Compound, Symmetry, System, Functional, Remark, Result, experiment
LaScAl2O6, P-3m1, -, SCAN, -, hole mass (harmonic mean over directions) 1.737 m_e, -
orthorhombic ordered In₀.₅Al₀.₂₅Ga₀.₂₅P₀.₇₅As₀.₂₅, "Pmm2, orthorhombic", at a pressure of 1 GPa, r2SCAN, -, theoretical band gap 1.55 eV, -
rhombohedral PbHgSe₂, "R3̄m, rhombohedral", -, rSCAN, doubtful, density of states within about 0.2 eV of the Fermi level 0.095 states/eV per atom, -
orthorhombic PtPdSi₂, "Pmc2₁, orthorhombic", "biaxial ε∥ = +3%, (001) plane", PBEsol, -, longest distance from Pt to its first shell of neighbours 2.996 Å; strain normal to the (001) plane -2.415 %, -
rhombohedral CoAl₂B₆, "R3̄m, rhombohedral", -, r2SCAN, not the ground state; doubtful: it includes the strain energy of another functional's geometry, energy of formation -0.04 eV per atom, -
orthorhombic AgCuS, "Cmcm, orthorhombic", -, PBEsol, doubtful: the gap is so narrow that the bands may be crossed or inverted, theoretical band gap 0.12 eV, "AgCuS (room-temperature orthorhombic (beta), Cmc21): band gap 0.9 eV (optical diffuse reflectance)"
KLaTiO4, P4/nmm, -, PBEsol, -, volume 14.0 Å³ per atom, "volume 14.20 Å³/atom (298 K, diffraction)"
trigonal MoCrC₂, "P3̄m1, trigonal", -, PBEsol, -, lattice constant a 2.805 Å; lattice constant c 5.430 Å; density 7.716 g/cm³; mean distance to the nearest neighbour 2.083 Å, -